[PBEsol0] AuS₂Y (112̄0) [P3m1, #156], film 11.0 angstroms in thickness: electron affinity = 2.8 eV
[PBE] ZrLiSiAs [P4/nmm], (100) surface, 3.6 Å film (remark: doubtful: it includes the strain energy of another functional's geometry): surface energy = 1.3 J/m2
[PBEsol] Ge₂N₂O [Cmc2₁, #36]: energy of formation = -0.7 eV/atom
[r2SCAN] CuPt-ordered AlAs₂Ga (112̄0), film 14.0 angstroms in thickness: electron affinity = 4.3 eV
[HSE06] gamma-N₅P₃ (100), film 5.2 angstroms in thickness: ionization energy = 6.8 eV
[LDA] PbHfO3 [Pnma], (001) surface, 11.6 Å film: calculated smallest direct gap = 2.386 eV; vs experimental value: bulk PbHfO3 (perovskite, Pbam): band gap 3.4 eV (optical measurement)
[r2SCAN] Co₂Nb [I4₁/amd, #141]: density of states within about 0.4 eV of the Fermi level = 1.480 states/eV per atom
[PBE+D3(BJ)] Ca₂O₄Sn (010) [Pbam, #55], film 4.8 angstroms in thickness: ionization energy = 4.9 eV
[MACE-MPA-0 (machine-learned potential)] Sn2ZrGeSi4O16 [Fmmm] (remark: doubtful: the cell and its end members may not have kept one structure): energy of mixing from SnGeSi2O8 and SnZrSi2O8 in the Pmmm structure = 15.68 meV/atom
[PBE] CTi₂ [R3̄m, #166]: density of states within about 0.2 eV of the Fermi level = 0.639 states/eV per atom, mean Fermi velocity = 2.871 10⁵ m/s
[r2SCAN] NiRuSi₂ [P2₁, #4]: lattice constant a = 4.559 Å, lattice constant b = 4.611 Å, lattice constant c = 4.565 Å, β of the conventional cell = 90.06 °
[MACE-MPA-0+D3(BJ) (machine-learned potential)] SbScSe₂Te [R3m, #160], free-standing 2D crystal, layer count 1: cleavage energy = 0.5 J/m2
[r2SCAN] zinc-blende FeN [F-43m], (110) surface, 5.9 Å film (remark: doubtful): ionization energy = 5.2 eV
[PBE] Ge₄H, free-standing 2D crystal: lattice constant a = 4.065 Å, height between the outermost atoms = 13.82 Å
[PBE] MnSiO4 [Cmmm], neutral O vacancy (next to 1 Mn and 2 Si), 36-atom cell, from the pure elements: defect formation energy = 3.1 eV
[r2SCAN] Al₃CuNi (112̄0) [P3̄m1, #164], film 8.1 angstroms in thickness: surface energy = 1.5 J/m2
[r2SCAN] RhTe2 [Pa-3], (001) surface, 6.4 Å film: density of states within about 0.2 eV of the Fermi level = 0.888 states/eV per atom
[PBE+D3(BJ)] MoS₄W [P3̄m1, #164], point defect Sb_Mo, on 1 of 8 sublattice sites: lattice constant a = 3.186 Å, lattice constant c = 24.07 Å, mean distance from the doped site to its 6 nearest neighbours = 2.517 Å, change in volume per atom = 1.637 %
[r2SCAN] cubic CaO₃Zr: lattice constant a = 4.115 Å; vs experimental value: a = 4.02 Å (diffraction)
[HSE06@PBE] SSe₃Sn₂ [Pm, #6], free-standing 2D crystal, layer count 1 (remark: doubtful): electron affinity = 5.2 eV
[PBEsol+D3] Al2SeS [R3m], sheet, 1 layer: electron affinity = 4.0 eV
[optB88-vdW] Cd₄Te₅Zn [R3m, #160]: mean electron mass = 0.06 m_e
[HSE06@PBE] Ruddlesden-Popper Ba₂O₄Pb (001) [I4/mmm, #139], film 13.4 angstroms in thickness: electron affinity = 2.6 eV
[PET-MAD-S 1.6+D3(BJ) (machine-learned potential)] As₂In₅P₃ [R3m, #160]: volume = 26 Å³/atom